{"formula": "Hf2TiN3", "sg": "C2/m", "case": "-1% uniaxial strain along [001]", "xc": "PBEsol", "volume [Å³ per atom]": 11}
{"formula": "Li4NiF7", "sg": "F-43m", "xc": "PBEsol", "volume [Å³ per atom]": 12}
{"formula": "La3CoBr3", "sg": "Pm-3m", "xc": "PET-OMat-S (machine-learned potential)", "volume [Å³ per atom]": 31}
{"formula": "BaSrTi2O6 (BST50)", "sg": "I4mm", "case": "biaxial ε∥ = +1.2%, (001) plane", "xc": "r2SCAN", "volume [Å³ per atom]": 13}
{"formula": "Li5V2F13", "sg": "C2/m", "xc": "PBE+U", "volume [Å³ per atom]": 11}
{"formula": "Ge3Si5", "sg": "Cm", "case": "+0.75% [100] uniaxial strain", "xc": "PET-OMat-S (machine-learned potential)", "volume [Å³ per atom]": 22}
{"formula": "SnCd3Se2Te2", "sg": "C2/m", "xc": "r2SCAN", "volume [Å³ per atom]": 27}
{"formula": "silicon-III", "case": "biaxial ε∥ = +3%, (001) plane", "experiment": "unstrained Si (Ia-3): volume = 18.26 Å³/atom (diffraction)", "xc": "SCC-DFTB (tight binding)", "volume [Å³ per atom]": 19}
{"formula": "AgGaSeS", "sg": "I2_12_12_1", "case": "biaxial ε∥ = -2%, (001) plane", "xc": "LDA", "volume [Å³ per atom]": 22}
{"formula": "SnSiGe2", "sg": "R3m", "case": "-2% biaxial strain in the (0001) plane", "xc": "PET-MAD-S 1.6 (machine-learned potential)", "volume [Å³ per atom]": 24}
{"formula": "SrCd2As2", "sg": "P-3m1", "xc": "SevenNet-l3i5 (machine-learned potential)", "volume [Å³ per atom]": 27}
{"formula": "In2GaAlO6", "sg": "P-6m2", "case": "at a pressure of 4 GPa", "xc": "SevenNet-l3i5 (machine-learned potential)", "volume [Å³ per atom]": 11}
{"formula": "cubic CsGeBr3", "sg": "Pm-3m", "xc": "PET-OMat-S (machine-learned potential)", "volume [Å³ per atom]": 35}
{"formula": "Al4C2Sn", "sg": "R3m", "xc": "PET-MAD-S 1.6 (machine-learned potential)", "volume [Å³ per atom]": 15}
{"formula": "Mn3Ge", "sg": "Pm-3m", "xc": "SCAN", "remark": "doubtful", "volume [Å³ per atom]": 12}
{"formula": "α-HFeO2", "case": "biaxial ε∥ = +3%, (010) plane", "experiment": "unstrained HFeO2 (Pnma): volume = 8.63 Å³/atom (273 K, diffraction)", "xc": "PBE", "volume [Å³ per atom]": 9}
{"formula": "Ba2ZrTiO6", "sg": "P4/mmm", "xc": "PET-MAD-S 1.6 (machine-learned potential)", "volume [Å³ per atom]": 14}
{"formula": "KScHf2O6", "sg": "Amm2", "xc": "MACE-MPA-0 (machine-learned potential)", "volume [Å³ per atom]": 14}
{"formula": "GePb5", "sg": "I-4m2", "case": "at 1 GPa", "xc": "MACE-MPA-0 (machine-learned potential)", "volume [Å³ per atom]": 38}
{"formula": "PdPtTe2", "sg": "Pmmm", "xc": "PBEsol", "volume [Å³ per atom]": 27}
{"formula": "Sn3SiO8", "sg": "Immm", "case": "+2.25% biaxial strain in the (001) plane", "xc": "PBEsol", "volume [Å³ per atom]": 11}
{"formula": "La2MgIn9", "sg": "P-3m1", "case": "biaxial ε∥ = +1.5%, (0001) plane", "xc": "PBE", "volume [Å³ per atom]": 28}
{"formula": "LaSi2 (lanthanum disilicide)", "sg": "P4_132", "xc": "WC", "volume [Å³ per atom]": 22}
{"formula": "RhCu2Al6", "sg": "C2/m", "case": "+2% [100] uniaxial strain", "xc": "r2SCAN", "volume [Å³ per atom]": 16}